Compound, Space group, System, expt., Functional, Result
AgCu2Ga, P4/mmm, -, -, DFT (PBEsol), volume 13.5 Å³/atom
alpha-OSn, P4/nmm, ε_biax = -2.4% in the (001) plane, unstrained OSn (P4/nmm): volume = 17.46 Å³/atom (diffraction), PBE+D3, volume 17.8 Å³/atom
AuCuTa6, Pm-3, -, -, SevenNet-l3i5 (machine-learned potential), bulk modulus 189 GPa
Li3NbNi2O6, C2/m, -, -, PBE+U, lattice constant a 5.289 Å; lattice constant b 8.810 Å; lattice constant c 5.193 Å; β of the conventional cell 112.0 °